Computed values

| crystal | symmetry | theory | remark | result | experiment |
|---|---|---|---|---|---|
| RhBr3 | C2/m, No. 12 | r2SCAN+rVV10 | - | electron effective mass 1.40 m_e | - |
| Ti6InSn | Pm-3, No. 200 | r2SCAN | metallic, and in good metals electrons carry most of the heat | bulk over shear modulus 1.77; longitudinal sound speed 5.78 km/s; transverse sound speed 3.28 km/s; mean sound speed 3.65 km/s; Debye temperature 412 K; minimum lattice thermal conductivity 0.99 W/(m K) | - |
| La3IrSn | Pnma, No. 62 | r2SCAN | - | volume 31 Å³/atom | - |
| CaAs | P6_3/mmc, No. 194 | r2SCAN+rVV10 | - | volume 26 Å³/atom | CaAs (P-62m): volume 26.39 Å³/atom (diffraction) |